With GFN1-xTB (tight binding), we obtain for rocksalt InP (Fm-3m, no. 225) a shear modulus (Hill average) of 50.69 GPa, a Young's modulus (Hill average) of 130.1 GPa, an elastic constant C11 of 264.7 GPa, an elastic constant C12 of 17.84 GPa, an elastic constant C44 of 25.16 GPa and a Poisson's ratio (Hill average) of 0.283. When InP (F-43m) is measured, the shear modulus is 34.3 GPa (isotropic average of measured elastic constants) and the Young's modulus is 95 GPa (polycrystal). When InP (zincblende, F-43m) is measured, the Poisson's ratio is 0.369 (single crystal, 300 K, stress and transverse strain within {111} plane, from measured elastic constants, ultrasonic wave velocities).

Calculations on orthorhombic SiS2 with rev-vdW-DF2 (remark: doubtful: it relaxed to a cell whose proportions differ from the given one's by over 8%) yield a shear modulus (Hill average) of 7.71 GPa, a Young's modulus (Hill average) of 20.12 GPa and a Poisson's ratio (Hill average) of 0.305.

With PET-MAD-S 1.6 (machine-learned potential), we obtain for In4HgSeS2 (P2/m, no. 10) a shear modulus (Hill average) of 17.93 GPa, a Young's modulus (Hill average) of 47.63 GPa, a highest zone-centre vibration of the computed cell of 172.5 cm⁻¹, a Poisson's ratio (Hill average) of 0.328, a longitudinal speed of sound in a polycrystal of 3.203 km/s and a transverse speed of sound in a polycrystal of 1.619 km/s.

With PET-OMat-S (machine-learned potential), we obtain for ordered MgPtAl0.5Ga0.5 (P-6m2, no. 187) (1 + 1 superlattice) a shear modulus (Hill average) of 42.63 GPa, a Young's modulus (Hill average) of 113.3 GPa, a highest zone-centre vibration of the computed cell of 318.7 cm⁻¹, a Poisson's ratio (Hill average) of 0.329, a longitudinal speed of sound in a polycrystal of 4.316 km/s and a transverse speed of sound in a polycrystal of 2.179 km/s.